Calculated properties

* W4S3Se5 (space group P3m1), P3m1 order with 25% unlike pairs: LDA calculated bandgap energy 0.5 eV
* Cd1 P2 (space group I4122, tetragonal): rSCAN calculated bandgap energy 1.0 eV [measured: Cd1 P2 (phase not stated): band gap = 2.02 eV]
* YScInN3 (space group Cmmm): WC calculated bandgap energy 0.4 eV
* Nb1 O5 Ta1 (space group C2/m, monoclinic), -2.4% uniaxial strain along [010]: r²SCAN calculated bandgap energy 2.6 eV
* Ge1 Hf1 O4 (space group R-3m, rhombohedral): GW (G0W0 from PBE) calculated bandgap energy 2.7 eV
* MnCoNi6 (space group R-3m), at 16 GPa: GGA-PBEsol calculated bandgap energy 0.0 eV
* MgO2 (space group Pa-3), +0.5% biaxial strain in the (110) plane: HSE06@PBE calculated bandgap energy 6.5 eV [measured: MgO2 (Pa-3): optical gap = 4.41 eV (nanostructure, UV-Vis absorption)]
* ScMn5Sn2C2 (space group I4/mmm), +1.5% biaxial strain in the (110) plane, other dimensions held: GGA-PBE calculated bandgap energy 0.0 eV
* Ge1 Si7 (space group R3m, rhombohedral): GGA-PBEsol calculated bandgap energy 0.4 eV
* Ba3WO6 (space group R-3), +1.6% biaxial strain in the (0001) plane: PBE0@PBE calculated bandgap energy 5.4 eV
* Al2 Gd1 O6 Yb1 (space group P-3m1, trigonal): HSE (remark: 4f levels left out) calculated bandgap energy 5.2 eV
* 4H-SnSe2 (space group P63mc, hexagonal): GW (G0W0 from PBE) calculated bandgap energy 0.6 eV [measured: SnSe2 (P-3m1): band gap = 1.03 eV]
* rhombohedral LaAlO3, +0.75% uniaxial strain along [11-20]: GGA-PBEsol calculated bandgap energy 3.7 eV [measured: unstrained LaAlO3 (R-3c): band gap = 5.6 eV (single crystal, optical measurement)]
* Co1 Hf1 W1 (space group Fmmm, orthorhombic), +1.5% biaxial strain in the (100) plane, other dimensions held: GGA-PBEsol calculated bandgap energy 0.0 eV
* Ba1 Bi1 Na1 O6 Zr1 (space group P4/nmm, tetragonal), -1.5% uniaxial strain along [110], other dimensions held: SCAN calculated bandgap energy 2.0 eV
* Al1 Cs1 Se1 Te1 (space group Fmmm, orthorhombic), +3% uniaxial strain along [010]: GGA-PBE calculated bandgap energy 2.3 eV
* Nb1 O8 Ti2 W1 (space group Cm, monoclinic), +1% biaxial strain in the (001) plane: WC calculated bandgap energy 0.0 eV
* CdI2-type MgI2, -1.2% biaxial strain in the (0001) plane: HSE06@PBE calculated bandgap energy 4.4 eV
* S1 Se1 W1 (space group P-3m1, trigonal), -2.4% uniaxial strain along [1-100]: PBE0 calculated bandgap energy 1.9 eV [measured: S1 Se1 W1 (P3m1): optical gap = 1.9 eV (film, 1 layer, 0 K, photoluminescence)]
* Cd6 S3 Se1 Te2 (space group Pmm2, orthorhombic): PBE+D2 calculated bandgap energy 0.6 eV
* Fe1 Pt3 (space group R-3m, rhombohedral): WC calculated bandgap energy 0.0 eV
* Al2 C3 Cs3 Nb1 (space group P-62m, hexagonal), +6.75% shear strain between [1-100] and [11-20]: GGA-PBE calculated bandgap energy 0.0 eV
* InAlO3 (space group R3m), -2.25% biaxial strain in the (10-10) plane, other dimensions held: HSE06@PBE calculated bandgap energy 3.9 eV
* ZrPtSi (space group F-43m), -1.5% biaxial strain in the (001) plane, other dimensions held: GW (G0W0 from LDA) calculated bandgap energy 1.7 eV